crystal & space group & system & method & result & experiment \\
\hline
ordered MoSe0.25Te1.75 & P3m1 & I atom occupying a Te lattice site (site 3 of 7), 1 in 21 & r²SCAN+rVV10 & lattice constant a 3.518 Å; unit cell dimension c 28.10 Å; avg. dopant–NN distance (3 neighbors) 2.786 Å; volumetric strain based on volume per atom 0.016 % & - \\
Ti2VCN2 & Immm & - & DFT (PBEsol) & lattice constant a 2.968 Å; lattice parameter b 4.151 Å; unit cell dimension c 8.918 Å; density 5.643 g/cc; mean nearest-neighbour distance 2.075 Å; minimum interatomic distance 2.075 Å & - \\
Hf8N5 & P-4m2 & C substituting for N (site 3 of 4), 1 in 10 & r2SCAN meta-GGA & lattice constant a 4.495 Å; unit cell dimension c 9.170 Å; avg. dopant–NN distance (6 neighbors) 2.235 Å; volumetric strain based on volume per atom 0.742 % & - \\
ordered Ga0.875Al0.125As & Pm & - & r2SCAN meta-GGA & lattice constant a 6.589 Å; lattice parameter b 7.990 Å; unit cell dimension c 6.920 Å & - \\
HfS2 & - & 2D slab & DFT-LDA & lattice constant a 3.564 Å; thickness excluding van der Waals radii 2.877 Å & - \\
ordered SnS0.5Se1.5 & Pc & Sb atom occupying a Sn lattice site (next to 2 S and 4 Se), 12.5% Sb & r²SCAN+D3(BJ) & lattice constant a 6.150 Å; lattice parameter b 7.581 Å; unit cell dimension c 6.561 Å; avg. dopant–NN distance (6 neighbors) 2.715 Å; volumetric strain based on volume per atom -0.042 % & - \\
MnCo2Ni & Pmm2 & - & DFT (PBE) & lattice constant a 2.517 Å; lattice parameter b 3.501 Å; unit cell dimension c 5.033 Å; density 8.670 g/cc; mean nearest-neighbour distance 2.463 Å; minimum interatomic distance 2.455 Å & - \\
ordered Ge0.125Si0.875 & Fmm2 & - & DFT (PBE) & lattice constant a 7.790 Å; lattice parameter b 7.797 Å; unit cell dimension c 11.00 Å; density 2.675 g/cc; mean nearest-neighbour distance 2.376 Å; avg. distance from Ge to its 4 NNs 2.423 Å & - \\
HgS & P63mc & As atom occupying a S lattice site (site 1 of 2), under +0.75% of biaxial strain in the (0001) plane, 1 in 16 & DFT (PBEsol) & lattice constant a 4.196 Å; unit cell dimension c 13.59 Å; avg. dopant–NN distance (4 neighbors) 2.552 Å; volumetric strain based on volume per atom 0.606 % & - \\
ordered W0.75Mo0.25S1.75Se0.25 & P3m1 & Br atom occupying a Se lattice site, 1 in 4 & PBE+D3(BJ) & lattice constant a 3.162 Å; unit cell dimension c 24.49 Å; avg. dopant–NN distance (3 neighbors) 2.636 Å; volumetric strain based on volume per atom 0.076 % & - \\
TaNb2N3 & P-6m2 & C substituting for N (next to 3 Nb and 3 Ta), 8.33% C & DFT (PBE) & lattice constant a 2.961 Å; unit cell dimension c 8.636 Å; avg. dopant–NN distance (6 neighbors) 2.231 Å; volumetric strain based on volume per atom 0.352 % & - \\
Nb3CN2 & Immm & - & DFT (PBE) & lattice constant a 3.131 Å; lattice parameter b 4.423 Å; unit cell dimension c 9.526 Å; density 8.023 g/cc; mean nearest-neighbour distance 2.187 Å; minimum interatomic distance 2.159 Å & - \\
BiSb3SeTe5 & Cm & Pb atom occupying a Bi lattice site, 1 in 4 & PBE+D3(BJ) & lattice constant a 7.349 Å; lattice parameter b 4.243 Å; unit cell dimension c 19.95 Å; avg. dopant–NN distance (6 neighbors) 3.164 Å; volumetric strain based on volume per atom -0.557 % & - \\
Fe2OSe & Cmmm & Br substituting for O, 1 in 8 & DFT (PBEsol) & lattice constant a 5.658 Å; lattice parameter b 5.597 Å; unit cell dimension c 3.460 Å; avg. dopant–NN distance (4 neighbors) 2.357 Å; volumetric strain based on volume per atom 3.937 % & - \\
SnSi11 & Cm & - & DFT (PBE) & lattice constant a 17.16 Å; lattice parameter b 3.933 Å; unit cell dimension c 7.864 Å & - \\
stannite Cu2HgSiTe4 & I-42m & - & r2SCAN meta-GGA & lattice constant a 6.156 Å; unit cell dimension c 11.83 Å & a = 6.095 Å (tetragonal) \\
Pb3Si5 & Pmm2 & - & r2SCAN meta-GGA & lattice constant a 4.031 Å; lattice parameter b 4.242 Å; unit cell dimension c 12.56 Å & - \\
wurtzite ZnO & - & - & DFT (PBEsol) & lattice constant a 3.231 Å; unit cell dimension c 5.215 Å; density 5.731 g/cc; mean nearest-neighbour distance 1.969 Å; avg. distance from O to its 4 NNs 1.971 Å & a = 3.249, c = 5.207 Å (wurtzite, 298 K, natural zincite), density = 5.6 g/cm³ (zincite, synthetic) \\
C40 NbSi2 & P6222 & V substituting for Nb, 11.1% V & DFT (PBEsol) & lattice constant a 4.741 Å; unit cell dimension c 6.551 Å; avg. dopant–NN distance (10 neighbors) 2.640 Å; volumetric strain based on volume per atom -1.367 % & - \\
CdI2-type MgBr2 & - & under -0.5% of biaxial strain in the (0001) plane & PBE+D3(BJ) & lattice constant a 3.795 Å; unit cell dimension c 6.282 Å & unstrained MgBr2 (CdI2 type (C6), P-3m1): a = 3.83, c = 6.27 Å \\
SrHfSb2 & R-3m & Si atom occupying a Sb lattice site, 1 in 14 & r2SCAN meta-GGA & lattice constant a 4.271 Å; unit cell dimension c 22.60 Å; avg. dopant–NN distance (6 neighbors) 2.980 Å; volumetric strain based on volume per atom -1.165 % & - \\
Pt3S2Se4 & P3m1 & - & r²SCAN+D3(BJ) & lattice constant a 3.670 Å; unit cell dimension c 15.54 Å & - \\
Pb4Sb & P-1 & Al substituting for Pb (next to 10 Pb and 2 Sb), 1 in 28 & DFT (PBE) & lattice constant a 3.660 Å; lattice parameter b 6.320 Å; unit cell dimension c 7.292 Å; volumetric strain based on volume per atom -0.456 % & - \\
shandite Ni3Pb2S2 & - & under -1.5% of biaxial strain in the (0001) plane & DFT (PBEsol) & lattice constant a 5.467 Å; unit cell dimension c 13.70 Å & unstrained Ni3Pb2S2 (β, shandite, R-3m): a = 5.576, c = 13.658 Å (298 K, natural specimen, X-ray diffraction) \\
ordered WS0.75SeTe0.25 & Cm & - & r²SCAN+D3(BJ) & lattice constant a 26.79 Å; lattice parameter b 3.277 Å; unit cell dimension c 5.664 Å; density 8.707 g/cc; mean nearest-neighbour distance 2.473 Å; lattice parameter β (conventional cell) 102.0 deg & - \\
Sn3S5Se & P3m1 & As atom occupying a S lattice site (site 5 of 5), 1 in 20 & PBE+D3(BJ) & lattice constant a 3.703 Å; unit cell dimension c 17.52 Å; avg. dopant–NN distance (3 neighbors) 2.734 Å; volumetric strain based on volume per atom -0.145 % & - \\
ordered Mg0.5Zn0.5SiO3 & R3 & Ga atom occupying a Zn lattice site, 1 in 4 & DFT (PBEsol) & lattice constant a 4.764 Å; unit cell dimension c 13.87 Å; avg. dopant–NN distance (3 neighbors) 1.988 Å; volumetric strain based on volume per atom 1.687 % & - \\
epsilon-InSe & - & - & PBE+D3(BJ) & lattice constant a 4.024 Å; unit cell dimension c 16.56 Å; density 5.543 g/cc; mean nearest-neighbour distance 2.655 Å; mean interlayer distance 8.279 Å & a = 4.005, c = 16.64 Å (X-ray diffraction); InSe (phase not stated): density = 5.55 g/cm³ \\
Al4SnO8 & C2/m & - & DFT (PBEsol) & lattice constant a 11.67 Å; lattice parameter b 3.008 Å; unit cell dimension c 9.379 Å & - \\
BaZn2As2 & - & thin (101)-oriented layer, about 8 Å thick (on the ordered crystal's own axes) & DFT (PBEsol) & lattice constant a 4.081 Å; lattice parameter b 13.94 Å; mean nearest-neighbour distance 2.637 Å; thickness excluding van der Waals radii 6.770 Å & - \\
RbKPt4Se6 & R3m & Ir substituting for Pt (6-fold site), 1 in 8 & DFT (PBE) & lattice constant a 7.560 Å; unit cell dimension c 20.11 Å; avg. dopant–NN distance (6 neighbors) 2.529 Å; volumetric strain based on volume per atom -0.200 % & - \\
Sn3SeTe2 & P-3m1 & Cl atom occupying a Se lattice site, 1 in 4 & DFT (PBEsol) & lattice constant a 4.392 Å; unit cell dimension c 10.61 Å; avg. dopant–NN distance (6 neighbors) 3.054 Å; volumetric strain based on volume per atom 1.097 % & - \\